First-principles data

| Formula | Symmetry | Theory | Remark | Bulk over shear modulus | Longitudinal sound speed [km/s] | Transverse sound speed [km/s] | Mean sound speed [km/s] | Debye temperature [K] | Minimum lattice thermal conductivity [W/(m K)] | expt. |
|---|---|---|---|---|---|---|---|---|---|---|
| intermetallic Mg$_2$Pd$_3$In | P$\bar{3}$m1, No. 164 | r²SCAN | metallic, and in good metals electrons carry most of the heat | 3.65 | 4.39 | 1.97 | 2.22 | 261 | 0.72 | - |
| intermetallic Ti$_4$Pd | I4/mmm, No. 139 | r²SCAN | metallic, and in good metals electrons carry most of the heat | 2.93 | 5.54 | 2.68 | 3.02 | 353 | 0.94 | - |
| Pd5Ge | C2/m | r²SCAN | metallic, and in good metals electrons carry most of the heat | 4.34 | 4.46 | 1.87 | 2.12 | 256 | 0.75 | - |
| δ-rubidium lead triiodide | - | r²SCAN+rVV10 | - | 2.19 | 2.26 | 1.20 | 1.34 | 115 | 0.21 | - |
| intermetallic NbCuAuZn | P4mm, No. 99 | r²SCAN | metallic, and in good metals electrons carry most of the heat | 3.56 | 4.33 | 1.96 | 2.21 | 266 | 0.75 | - |
| Ba$_2$Si$_5$N$_8$ | Pmn2$_1$, No. 31 | r²SCAN | - | 1.60 | 8.30 | 4.85 | 5.38 | 688 | 1.8 | - |
| GeV4Te4S4 | F-43m | r²SCAN | - | 1.42 | 4.02 | 2.42 | 2.68 | 276 | 0.59 | - |
| CuAu-ordered copper indium ditelluride | - | r²SCAN+rVV10 | - | 2.45 | 3.66 | 1.88 | 2.11 | 202 | 0.43 | CuInTe2 (I-42d): longitudinal speed of sound = 3.516 km/s (polycrystal, 295 K, ultrasonic pulse-echo), transverse speed of sound = 1.853 km/s (polycrystal, 295 K, ultrasonic pulse-echo), mean speed of sound = 2.072 km/s (polycrystal, 295 K, Debye average of ultrasonic pulse-echo speeds); CuInTe2 (chalcopyrite, I-42d): Debye temperature = 195 K (calorimetric, 0 K value, low-temperature specific heat) |
| intermetallic Ru$_2$PdGa$_3$ | Cmmm, No. 65 | r²SCAN | metallic, and in good metals electrons carry most of the heat | 2.19 | 5.62 | 2.99 | 3.35 | 416 | 1.1 | - |
| intermetallic SrNiIn$_3$ | I4mm, No. 107 | r²SCAN | metallic, and in good metals electrons carry most of the heat | 2.44 | 3.64 | 1.88 | 2.10 | 216 | 0.49 | - |
| Ga$_4$Ba$_5$Te$_4$S$_7$ | Imm2, No. 44 | r²SCAN+rVV10 | - | 2.12 | 3.65 | 1.97 | 2.19 | 212 | 0.44 | - |
| lanthanum yttrium zirconium phosphide La$_2$YZrP$_4$ | P2/m, No. 10 | r²SCAN | metallic, and in good metals electrons carry most of the heat | 1.56 | 5.85 | 3.44 | 3.81 | 394 | 0.86 | - |
| pyrochlore calcium pyroantimonate | - | r²SCAN | - | 1.56 | 7.61 | 4.47 | 4.96 | 635 | 1.7 | - |
| Y3Pd7Ge4 | C2/m | r²SCAN | metallic, and in good metals electrons carry most of the heat | 2.67 | 4.71 | 2.35 | 2.64 | 301 | 0.77 | - |
| defect chalcopyrite zinc aluminum selenide | - | r²SCAN | - | 1.63 | 4.37 | 2.54 | 2.82 | 290 | 0.63 | - |
| BaPdV2O8 | P-3 | r²SCAN | - | 1.31 | 4.38 | 2.69 | 2.97 | 365 | 0.93 | - |
| intermetallic HfTi$_5$Ru$_4$ | P4/mmm, No. 123 | r²SCAN | metallic, and in good metals electrons carry most of the heat | 1.90 | 5.97 | 3.32 | 3.70 | 443 | 1.1 | - |
| La3Al4Si2 | C2/m | r²SCAN | metallic, and in good metals electrons carry most of the heat | 1.30 | 5.82 | 3.59 | 3.96 | 409 | 0.87 | - |
| cerium scandium silicide CeScSi | I4/mmm, No. 139 | r²SCAN | metallic, and in good metals electrons carry most of the heat | 1.50 | 4.94 | 2.94 | 3.25 | 332 | 0.71 | - |
| Au2CuMg | P4/mmm | r²SCAN | metallic, and in good metals electrons carry most of the heat | 3.92 | 3.59 | 1.56 | 1.77 | 210 | 0.59 | - |
| yttrium ruthenium gallium carbide YRu$_2$Ga$_2$C | P4/mmm, No. 123 | r²SCAN | metallic, and in good metals electrons carry most of the heat | 1.81 | 6.13 | 3.46 | 3.85 | 462 | 1.2 | - |
| C$_{12}$H$_{12}$Ag$_2$CoN$_8$ | P$\bar{4}$2$_1$c, No. 114 | r²SCAN+rVV10 | - | 2.13 | 3.92 | 2.11 | 2.35 | 317 | 0.93 | - |
| Ho(OH)2Cl | P21/m | r²SCAN+rVV10 | - | 1.91 | 4.29 | 2.38 | 2.65 | 351 | 0.99 | - |
| L12 Pt3Sn | Pm-3m | r²SCAN | metallic, and in good metals electrons carry most of the heat | 3.45 | 4.14 | 1.89 | 2.13 | 251 | 0.69 | - |
| intermetallic MnCuAu$_2$ | P4/mmm, No. 123 | r²SCAN | metallic, and in good metals electrons carry most of the heat | 4.44 | 3.62 | 1.50 | 1.70 | 203 | 0.59 | - |
| BaAgGa2Ge | Imm2 | r²SCAN | metallic, and in good metals electrons carry most of the heat | 1.87 | 3.81 | 2.13 | 2.37 | 249 | 0.56 | - |
| intermetallic VW$_2$Cr | P4/mmm, No. 123 | r²SCAN | metallic, and in good metals electrons carry most of the heat | 2.33 | 5.62 | 2.94 | 3.29 | 406 | 1.1 | - |
| nickel titanium sulfide NiTi$_3$S$_6$ | R$\bar{3}$, No. 148 | r²SCAN | - | 1.31 | 5.97 | 3.67 | 4.05 | 467 | 1.1 | - |
| rhodium tin antimonide Rh$_2$SnSb | P2$_1$/m, No. 11 | r²SCAN | metallic, and in good metals electrons carry most of the heat | 2.15 | 4.84 | 2.59 | 2.90 | 326 | 0.80 | - |
| thallium scandium telluride TlScTe$_2$ | R$\bar{3}$m, No. 166 | r²SCAN+rVV10 | - | 1.65 | 3.25 | 1.88 | 2.09 | 198 | 0.39 | - |
| cadmium zinc oxide CdZnO$_2$ | P$\bar{4}$m2, No. 115 | r²SCAN | - | 5.04 | 5.05 | 2.00 | 2.27 | 281 | 0.87 | - |
| scandium palladium arsenide ScPdAs | Pnma, No. 62 | r²SCAN | metallic, and in good metals electrons carry most of the heat | 2.18 | 5.37 | 2.86 | 3.20 | 370 | 0.93 | - |